First-principles data

Ti5C2N3 (I4/mmm) / GFN1-xTB (tight binding) / Voigt–Reuss–Hill shear modulus 124.4 GPa / Hill Young's modulus E<sub>H</sub> 320.6 GPa / elastic stiffness c11 413.8 GPa / elastic stiffness c12 174.9 GPa / elastic stiffness c13 168.4 GPa / elastic stiffness c33 424.5 GPa [lab value: Ti5C2N3 (alloy, Fm-3m): Young's modulus = 459 GPa (298 K, sound velocity); TiC0.40N0.60 (rocksalt (B1), Fm-3m): shear modulus = 200 GPa (ceramic, 300 K, surface Brillouin scattering)]
In2Al2Se3S3 (C2) / PET-MAD-S 1.6 (machine-learned potential) / Voigt–Reuss–Hill shear modulus 30.35 GPa / Hill Young's modulus E<sub>H</sub> 80.88 GPa / largest normal-mode wavenumber at the simulation cell's Brillouin-zone center 348.5 cm⁻¹ / enthalpy of mixing ΔH<sub>mix</sub> from the R32 end members InAlS<sub>3</sub> and InAlSe<sub>3</sub> 6.255 meV per atom / Poisson's ratio (Hill) 0.332 / polycrystalline longitudinal elastic wave velocity v<sub>l</sub> 5.023 km s⁻¹
C<sub>3</sub>Hf<sub>4</sub>N<sub>3</sub>Ti<sub>2</sub> (C2/m) / PET-OMat-S (machine-learned potential) / Voigt–Reuss–Hill shear modulus 161.8 GPa / Hill Young's modulus E<sub>H</sub> 396.2 GPa
InGa2Se3 (Cm) / PET-OMat-S+D3(BJ) (machine-learned potential) / Voigt–Reuss–Hill shear modulus 17.19 GPa / Hill Young's modulus E<sub>H</sub> 43.15 GPa / Poisson's ratio (Hill) 0.255
CN<sub>2</sub>Zr<sub>3</sub> (P-3m1) / PET-OMAD-S (machine-learned potential) / Voigt–Reuss–Hill shear modulus 144.4 GPa / Hill Young's modulus E<sub>H</sub> 357.9 GPa / elastic stiffness c11 413.0 GPa / elastic stiffness c12 127.3 GPa / elastic stiffness c13 150.3 GPa / elastic stiffness c33 380.7 GPa
In3Ga3Sb2As4 (Cm) / PET-MAD-S 1.6 (machine-learned potential) / Voigt–Reuss–Hill shear modulus 28.44 GPa / Hill Young's modulus E<sub>H</sub> 72.35 GPa / largest normal-mode wavenumber at the simulation cell's Brillouin-zone center 235.0 cm⁻¹ / enthalpy of mixing ΔH<sub>mix</sub> from the R3m end members InGaSb<sub>2</sub> and InGaAs<sub>2</sub> 15.96 meV per atom / Poisson's ratio (Hill) 0.272 / calculated Vickers hardness (empirical relation) 4.294 GPa
Si<sub>4</sub>TiV (Amm2) / MACE-MPA-0 (machine-learned potential) / Voigt–Reuss–Hill shear modulus 89.15 GPa / Hill Young's modulus E<sub>H</sub> 216.4 GPa
CdHgS<sub>8</sub>Tm<sub>4</sub> (F-43m) / MACE-MPA-0 (machine-learned potential) / Voigt–Reuss–Hill shear modulus 21.16 GPa / Hill Young's modulus E<sub>H</sub> 56.86 GPa / largest normal-mode wavenumber at the simulation cell's Brillouin-zone center 319.2 cm⁻¹
Al<sub>2</sub>PtTh (Cmcm) / MACE-MPA-0 (machine-learned potential) / Voigt–Reuss–Hill shear modulus 40.20 GPa / Hill Young's modulus E<sub>H</sub> 107.5 GPa / largest normal-mode wavenumber at the simulation cell's Brillouin-zone center 285.3 cm⁻¹ / Poisson's ratio (Hill) 0.338 / polycrystalline longitudinal elastic wave velocity v<sub>l</sub> 4.075 km s⁻¹ / shear sound speed (polycrystalline) 2.017 km s⁻¹
Zr2Br7Cl (P1) / PET-MAD-S 1.6+D3(BJ) (machine-learned potential) / Voigt–Reuss–Hill shear modulus 6.78 GPa / Hill Young's modulus E<sub>H</sub> 17.20 GPa / largest normal-mode wavenumber at the simulation cell's Brillouin-zone center 290.5 cm⁻¹ / enthalpy of mixing ΔH<sub>mix</sub> from the P2/c end members ZrCl<sub>4</sub> and ZrBr<sub>4</sub> -0.750 meV per atom / Poisson's ratio (Hill) 0.268
AsBCo<sub>2</sub>W<sub>2</sub> (Pmn2<sub>1</sub>) / MACE-MPA-0 (machine-learned potential) / Voigt–Reuss–Hill shear modulus 111.5 GPa / Hill Young's modulus E<sub>H</sub> 298.4 GPa / largest normal-mode wavenumber at the simulation cell's Brillouin-zone center 511.0 cm⁻¹ / Poisson's ratio (Hill) 0.338 / polycrystalline longitudinal elastic wave velocity v<sub>l</sub> 5.803 km s⁻¹ / shear sound speed (polycrystalline) 2.872 km s⁻¹
Cd<sub>3</sub>SSe<sub>2</sub>Te<sub>2</sub>Zn<sub>2</sub> (Cm) / Stillinger-Weber (force field) / Voigt–Reuss–Hill shear modulus 26.71 GPa / Hill Young's modulus E<sub>H</sub> 69.42 GPa / largest normal-mode wavenumber at the simulation cell's Brillouin-zone center 405.4 cm⁻¹ / enthalpy of mixing ΔH<sub>mix</sub> from the Cm end members Zn<sub>5</sub>SSe<sub>2</sub>Te<sub>2</sub> and Cd<sub>5</sub>SSe<sub>2</sub>Te<sub>2</sub> 28.21 meV per atom / Poisson's ratio (Hill) 0.300 / polycrystalline longitudinal elastic wave velocity v<sub>l</sub> 4.093 km s⁻¹
Cd₆Te₄SSe (Cm) / PET-OMat-S (machine-learned potential) / Voigt–Reuss–Hill shear modulus 13.25 GPa / Hill Young's modulus E<sub>H</sub> 35.62 GPa / largest normal-mode wavenumber at the simulation cell's Brillouin-zone center 233.9 cm⁻¹ / enthalpy of mixing ΔH<sub>mix</sub> from the Cm end members Cd<sub>6</sub>S<sub>5</sub>Se and Cd<sub>6</sub>Te<sub>5</sub>Se 10.80 meV per atom
O<sub>4</sub>TiV (Pc) / SevenNet-l3i5 (machine-learned potential) / Voigt–Reuss–Hill shear modulus 78.36 GPa / Hill Young's modulus E<sub>H</sub> 206.5 GPa
ordered Ga<sub>0.5</sub>In<sub>0.5</sub>Sb (P3m1) / SevenNet-0+D3(BJ) (machine-learned potential) / Voigt–Reuss–Hill shear modulus 12.50 GPa / Hill Young's modulus E<sub>H</sub> 34.14 GPa / elastic stiffness c11 57.27 GPa / elastic stiffness c12 35.10 GPa / elastic stiffness c13 32.40 GPa / elastic stiffness c33 66.89 GPa
Cd<sub>5</sub>SSe<sub>2</sub>Te<sub>2</sub> (Cm) / PET-OMat-S (machine-learned potential) / Voigt–Reuss–Hill shear modulus 14.97 GPa / Hill Young's modulus E<sub>H</sub> 40.07 GPa / largest normal-mode wavenumber at the simulation cell's Brillouin-zone center 245.9 cm⁻¹ / Poisson's ratio (Hill) 0.338 / polycrystalline longitudinal elastic wave velocity v<sub>l</sub> 3.394 km s⁻¹ / shear sound speed (polycrystalline) 1.679 km s⁻¹